compound  space group  case  theory  remark  result  expt.
W₂Sn₂Se₅Te₃  P3m1, no. 156  -  LDA  -  density of states within about 0.4 eV of the Fermi level 0.320 states/eV per atom  -
WSnS₄  Imma, no. 74  ε_biax = +1% in the (001) plane  PBE  -  density of states within about 0.4 eV of the Fermi level 0.368 states/eV per atom; energy relative to the unstrained cell 1.036 meV/atom; mean in-plane stress, positive in tension 0.681 GPa  -
Ti₁₁MgSi₈  P4/m, no. 83  ε_biax = +0.8% in the (001) plane  PBE  -  density of states within about 0.4 eV of the Fermi level 0.747 states/eV per atom; energy relative to the unstrained cell 1.183 meV/atom; mean in-plane stress, positive in tension 1.929 GPa  -
TaTi₃Si₈  Cm, no. 8  -  AM05  -  density of states within about 0.4 eV of the Fermi level 0.333 states/eV per atom  -
LiInIr4O8  F-43m  +2% biaxial strain in the (001) plane  PBEsol  -  density of states within about 0.4 eV of the Fermi level 0.365 states/eV per atom  -
Ti₃WO₈  C2/m, no. 12  -  SCAN  -  density of states within about 0.4 eV of the Fermi level 0.381 states/eV per atom; spin polarisation near the Fermi level 56.93 %; largest spin moment on one atom 0.905 μB  -
TiTa2Nb3N6  P3m1  +1.6% biaxial strain in the (0001) plane  rev-vdW-DF2  -  density of states within about 0.4 eV of the Fermi level 0.318 states/eV per atom  -
Cd₄IrSr  Pmma, no. 51  +3% (001) biaxial strain, out-of-plane dimension fixed  PBEsol  -  density of states within about 0.4 eV of the Fermi level 0.459 states/eV per atom; energy relative to the unstrained cell 14.71 meV/atom; mean in-plane stress, positive in tension 3.279 GPa  -
CoPdCaSb₂  P-4m2, no. 115  -  optB86b-vdW  -  density of states within about 0.4 eV of the Fermi level 0.758 states/eV per atom; largest spin moment on one atom 0.905 μB  -
VGaTe₄  P2/m, no. 10  under uniaxial strain of -1.5% in the [001] direction  PBE  -  density of states within about 0.4 eV of the Fermi level 0.605 states/eV per atom; largest spin moment on one atom 1.178 μB  -
FeNi₄CuS₈  F-43m, no. 216  uniaxially strained by +2% along [111], zero transverse strain  PBEsol  -  density of states within about 0.4 eV of the Fermi level 0.602 states/eV per atom; energy relative to the unstrained cell 3.258 meV/atom; uniaxial stress, positive in tension 3.610 GPa  -
Nb₅N₆  P6₃/mcm, no. 193  -  revPBE  doubtful  density of states within about 0.4 eV of the Fermi level 0.291 states/eV per atom  -
elemental bismuth-I  -  -  PBE  doubtful  density of states within about 0.4 eV of the Fermi level 0.186 states/eV per atom  -
Ru₆Ta₅Ti  P2/m, no. 10  12 GPa  TPSS  -  density of states within about 0.4 eV of the Fermi level 0.583 states/eV per atom  -
V3PdCd8  P4/mmm  -  optB88-vdW  not the ground state  density of states within about 0.4 eV of the Fermi level 0.806 states/eV per atom; spin polarisation near the Fermi level 28.42 %; largest spin moment on one atom 2.713 μB  -
TaHfSi  Pnma, no. 62  -  PW91  -  density of states within about 0.4 eV of the Fermi level 0.505 states/eV per atom  -
MnP-type PdSi  Pnma  -  LDA  -  density of states within about 0.4 eV of the Fermi level 0.280 states/eV per atom  -
Al₇GaAs₈  C2/m, no. 12  uniaxially strained by -2.25% along [100], zero transverse strain  PBEsol  -  density of states within about 0.4 eV of the Fermi level 0.217 states/eV per atom; energy relative to the unstrained cell 5.103 meV/atom; uniaxial stress, positive in tension -4.063 GPa  -
copper dioxide  Fd-3m, no. 227  +2% (001) biaxial strain, out-of-plane dimension fixed  PBE  -  density of states within about 0.4 eV of the Fermi level 0.773 states/eV per atom; spin polarisation near the Fermi level 57.36 %; largest spin moment on one atom 0.297 μB; energy relative to the unstrained cell 2.877 meV/atom; mean in-plane stress, positive in tension 2.473 GPa  -
Ba3Hf2Te7  I4/mmm  -  LDA  -  density of states within about 0.4 eV of the Fermi level 0.175 states/eV per atom  -
MoHfCN  P-6, no. 174  4 GPa  PBEsol  -  density of states within about 0.4 eV of the Fermi level 0.311 states/eV per atom  -
HfWO4  Pc  +2% uniaxial strain along [001]  PBE  -  density of states within about 0.4 eV of the Fermi level 0.363 states/eV per atom; energy relative to the unstrained cell 3.264 meV/atom; uniaxial stress, positive in tension 4.739 GPa  -
Al₂InB₃N₆  P-6m2, no. 187  -  r2SCAN  -  density of states within about 0.4 eV of the Fermi level 0.053 states/eV per atom  -
AuCu2Sn3  Cm  -1.5% biaxial strain in the (001) plane  r2SCAN  -  density of states within about 0.4 eV of the Fermi level 0.337 states/eV per atom; energy relative to the unstrained cell 3.654 meV/atom; mean in-plane stress, positive in tension -2.027 GPa  -
VTiO₄  P2₁/c, no. 14  -  LAK  -  density of states within about 0.4 eV of the Fermi level 0.201 states/eV per atom; spin polarisation near the Fermi level 99.06 %; largest spin moment on one atom 0.985 μB  -
Ir₃TaLi₄O₈  R-3m, no. 166  constrained to the Li₄TaCo₃O₈ lattice  vdW-DF2  doubtful  density of states within about 0.4 eV of the Fermi level 0.477 states/eV per atom  -
AlV₄C₃ MAX phase  -  ε_biax = +3% in the (0001) plane  PBEsol  -  density of states within about 0.4 eV of the Fermi level 0.507 states/eV per atom  -
Ta₅P₆  P6₃/mcm, no. 193  -  PW91  -  density of states within about 0.4 eV of the Fermi level 0.397 states/eV per atom  -
MnFe2CoPt8  Pmm2  -  PBE  -  density of states within about 0.4 eV of the Fermi level 0.842 states/eV per atom; spin polarisation near the Fermi level -19.72 %; largest spin moment on one atom 3.701 μB  -
GaBAsSb  P3m1, no. 156  -  PBEsol  -  density of states within about 0.4 eV of the Fermi level 0.109 states/eV per atom  -
tetragonal monostrontium ruthenate  I4/mcm, no. 140  -  r2SCAN  -  density of states within about 0.4 eV of the Fermi level 0.301 states/eV per atom; spin polarisation near the Fermi level -76.51 %; largest spin moment on one atom 1.431 μB  SrRuO3 (Pnma): ordered moment = 1.4 μB (for Ru, neutron powder diffraction)
Mo₃NbS₈  P-6m2, no. 187  -  PBE+D2  -  density of states within about 0.4 eV of the Fermi level 0.189 states/eV per atom  -